DFT results

Within PW91, hexagonal-diamond germanium is found to have an average volume per atom of 24.5 Å³ per atom. In experiments on Ge (Fd-3m), the volume is 22.64 Å³/atom (298 K, diffraction). Within revPBE+D3(BJ), a neutral H interstitial in SiGe5N8 in Pm, monoclinic (28-atom cell, chemical potentials of the pure elements) (remark: doubtful: it includes the strain energy of another functional's geometry) is found to have a formation energy E_f of 2.23 eV. A nanosheet of YMoSe3 in P3m1, trigonal (1-layer-thick film) was studied in PBE+D3(BJ), where its average distance from each atom to its closest neighbor equals 2.544 Å, its separation of the outermost nuclei along the surface normal equals 6.638 Å and its a equals 3.954 Å. Within GGA-PBEsol, a (010)-oriented surface of MgCdZn2O4 in Amm2, orthorhombic (11.8 Å slab) is found to have a surface energy σ of 2.40 J/m2.